{"compound": "CoPd2Ni", "space_group": "P4/mmm", "method": "HISS", "remark": "doubtful: it relaxed to a cell whose proportions differ from the given one's by over 8%", "density of states within about 0.2 eV of the Fermi energy [states/eV per atom]": 0.353, "degree of spin polarisation around EF [%]": -55.21, "maximum site-projected spin moment [μ_B]": 2.135}
{"compound": "GaIn2La3", "space_group": "#164", "system": "+1.5% uniaxial deformation along [11-20]", "method": "DFT (r2SCAN)", "density of states within about 0.2 eV of the Fermi energy [states/eV per atom]": 0.501, "strain energy Es [meV per atom]": 1.292, "uniaxial stress (tension positive) [GPa]": 0.887}
{"compound": "HgCd2Sn2Te5", "space_group": "Imm2", "system": "on the lattice of HgPb2Sn2Te5", "method": "hybrid DFT (HSE06)", "density of states within about 0.2 eV of the Fermi energy [states/eV per atom]": 0.225}
{"compound": "η-AuSn4", "space_group": "#68", "system": "uniaxially strained by +1.6% along [001], zero transverse strain", "method": "MS0", "density of states within about 0.2 eV of the Fermi energy [states/eV per atom]": 0.430}
{"compound": "MgPtPd2", "space_group": "P4/mmm", "system": "+2% biaxial strain in the (001) plane, other dimensions held", "method": "LAK", "density of states within about 0.2 eV of the Fermi energy [states/eV per atom]": 0.908, "avg. Fermi velocity vF [10⁵ m/s]": 3.785}
{"compound": "LaMoNAs", "space_group": "P4/nmm", "system": "on the lattice of LaRuNAs", "method": "hybrid DFT (HSE06)", "density of states within about 0.2 eV of the Fermi energy [states/eV per atom]": 0.434}
{"compound": "CrRh", "space_group": "#51", "method": "WC", "density of states within about 0.2 eV of the Fermi energy [states/eV per atom]": 0.998, "avg. Fermi velocity vF [10⁵ m/s]": 3.523}
{"compound": "gupeiite (triiron silicide)", "system": "uniaxially strained by -2.4% along [001], zero transverse strain", "method": "LDA (VWN)", "density of states within about 0.2 eV of the Fermi energy [states/eV per atom]": 1.008, "avg. Fermi velocity vF [10⁵ m/s]": 1.928, "degree of spin polarisation around EF [%]": 16.63, "maximum site-projected spin moment [μ_B]": 2.450, "experiment": "unstrained Fe3Si (DO3 ordered, Fm-3m): ordered moment 1.35 μB (for Fe, polarized neutron diffraction)"}
{"compound": "Ge2Si2TiW", "space_group": "#5", "method": "DFT-LDA", "density of states within about 0.2 eV of the Fermi energy [states/eV per atom]": 0.357}
{"compound": "InSc2Zn", "space_group": "#225", "method": "DFT (r2SCAN)", "density of states within about 0.2 eV of the Fermi energy [states/eV per atom]": 0.702, "avg. Fermi velocity vF [10⁵ m/s]": 3.101}
{"compound": "NTaZr3", "space_group": "#221", "system": "using the Ti3TaN cell parameters", "method": "DFT (PBEsol)", "density of states within about 0.2 eV of the Fermi energy [states/eV per atom]": 0.486, "intraband plasma frequency ωp (isotropic average) [eV]": 5.803, "direction-averaged resistivity scaling figure of merit (ρ0λ) [10⁻¹⁶ Ω m²]": 9.219}
{"compound": "Ga3PSb2", "space_group": "#156", "method": "OFR2", "density of states within about 0.2 eV of the Fermi energy [states/eV per atom]": 0.039}
{"compound": "AgAsSe", "space_group": "P-3m1", "method": "DFT-LDA", "density of states within about 0.2 eV of the Fermi energy [states/eV per atom]": 0.400}
{"compound": "Mo7Ta", "space_group": "#139", "method": "DFT (r2SCAN)", "density of states within about 0.2 eV of the Fermi energy [states/eV per atom]": 0.502}
{"compound": "CaCoCu2O4", "space_group": "#123", "method": "DFT (PBEsol)", "density of states within about 0.2 eV of the Fermi energy [states/eV per atom]": 0.713, "degree of spin polarisation around EF [%]": -80.70, "polycrystalline shear modulus in the Voigt-Reuss-Hill approximation [GPa]": 39.19, "Hill-averaged Young's modulus [GPa]": 104.3, "stiffness matrix element C11 [GPa]": 358.6, "stiffness matrix element C12 [GPa]": 171.8}
{"compound": "MoPtNi2", "space_group": "I-4m2", "method": "hybrid DFT (HSE06)", "density of states within about 0.2 eV of the Fermi energy [states/eV per atom]": 0.552, "avg. Fermi velocity vF [10⁵ m/s]": 4.117, "polycrystalline shear modulus in the Voigt-Reuss-Hill approximation [GPa]": 104.5, "Hill-averaged Young's modulus [GPa]": 278.2, "stiffness matrix element C11 [GPa]": 349.0, "stiffness matrix element C12 [GPa]": 246.2}